Computed values

DFT (LDA) gives Pd2NiPtGe4 (Pm) a formation energy of -0.42 eV per atom. PET-OMat-S (machine-learned potential) gives YAl2Ge2 (P-3m1) a cell volume per atom of 21.1 Å³ per atom. In experiments on it, the volume is 20.52 Å³/atom (diffraction). DFT-PBE gives wurtzite CuI (-0.8% uniaxial strain along [0001]) a frequency of the lowest Γ-point optical mode (negative values denote imaginary frequencies) of 40.45 cm-1. HSE06@PBE gives BaAl2ZrO6 (P4/mmm) a calculated minimum direct band gap of 4.032 eV. DFT-PBEsol gives nitratine (NaNO3) (-0.75% biaxial strain in the (0001) plane) a frequency of the lowest Γ-point optical mode (negative values denote imaginary frequencies) of 65.32 cm-1, an average high-frequency dielectric constant of 2.285, a polarization-averaged long-wavelength refractive index of 1.512 and an extraordinary minus ordinary refractive index of -0.231. Measurements on unstrained NaNO3 (nitratine, R-3c) find a refractive index of 1.5 (at 589 nm, mean refractive index). Measurements on unstrained NaNO3 (nitratite, R-3c) find a size of the birefringence of 0.251 (at 589 nm, uniaxial negative). GW (G0W0 from PBE) gives WMoO4 (Cm) (at 4 GPa) a calculated band gap of 1.46 eV. PET-OMAD-S (machine-learned potential) gives Zr3Ni3Sb4 (I-43d) (at 2.5 GPa) a frequency of the lowest Γ-point optical mode (negative values denote imaginary frequencies) of 81.55 cm-1. DFT-PBE predicts that scandium lutetium aluminum oxide (ScLuAl2O6) (P-3m1) (+0.75% shear strain between [0001] and [1-100]) has a mean NN distance of 1.930 Å, a min. Sc–1NN distance of 2.143 Å and a largest Sc–ligand distance in the first coordination shell of 2.150 Å. PBE0@PBE predicts that ordered Sn0.25Ge0.75O2 (C2/m) (+1% biaxial strain in the (001) plane) has a calculated minimum direct band gap of 3.161 eV. MACE-MPA-0 (machine-learned potential) gives lead hafnium titanium oxide (Pb3HfTi2O9) (Cmmm) a cell volume per atom of 13.2 Å³ per atom. DFT-r2SCAN gives ordered GeSe0.375Te0.625 (Cm) (-1.5% biaxial strain in the (001) plane) a largest Se–ligand distance in the first coordination shell of 3.225 Å and an ε⊥ (normal to the (001) plane) of 1.366 %. DFT-r2SCAN predicts that cadmium vanadium oxide (CdVO3) (Cmcm) has a mass density of 4.307 g/cc, a mean NN distance of 1.867 Å, a lattice parameter along the a axis of 5.535 Å, a b of 11.09 Å, a unit cell dimension c of 5.311 Å and a Cd-site bond length averaged over the 5 nearest neighbours of 2.256 Å. DFT-PBEsol gives BaZnCO3F2 (P6_3/m) (+3% biaxial strain in the (10-10) plane, other dimensions held) an electron band mass of 0.53 m0. DFT (LDA) predicts that cubic BN has a K0 of 394 GPa. As measured, it has a bulk modulus of 400 GPa (zinc blende, 300 K). DFT-r2SCAN predicts that ordered Zr0.5Ti0.5O2 (Pmmm) (+1% uniaxial strain along [001]) has a calculated band gap of 2.26 eV. Experiment gives unstrained Zr0.5Ti0.5O2 (alloy, Pbcn) a band gap of 3.65 eV (diffuse reflectance at room temperature). SevenNet-l3i5 (machine-learned potential) gives aluminum cobalt oxide (AlCoO3) (Pm-3m) a K0 of 214 GPa. DFT-r2SCAN gives K4ZnAsP (R3m) (+3% uniaxial strain along [11-20], other dimensions held) (remark: doubtful) a harmonic average of the effective mass of holes over crystal directions of 2.314 m0. rigid-ion Morse (force field) gives rutile SnO2 (P42/mnm) (+2% biaxial strain in the (110) plane, other dimensions held) a frequency of the lowest Γ-point optical mode (negative values denote imaginary frequencies) of 165.2 cm-1. EAM (force field) gives Fe3PtNi3 (R3m) (-1.2% biaxial strain in the (0001) plane) a cell volume per atom of 11.5 Å³ per atom. DFT-PBE gives Nb3Mn8Al (P3m1) a total magnetic moment per atom of 0.00 Bohr magnetons per atom. DFT-PBE predicts that potassium yttrium titanium oxide (KYTi2O6) (P4/mmm) has a formation energy of -2.99 eV per atom. PBE+U predicts that cesium manganese zirconium fluoride (CsMnZrF7) (Cmcm) has a largest local spin magnetic moment μ_spin of 4.700 μB. DFT-PBEsol gives tantalum niobium oxide (TaNbO5) (P2/m) (+1.5% biaxial strain in the (001) plane, other dimensions held) (remark: doubtful) a harmonic average of the effective mass of holes over crystal directions of 2.121 m0. DFT-PBEsol predicts that lanthanum lutetium oxide (LaLuO3) (P3m1) has a K0 of 137 GPa.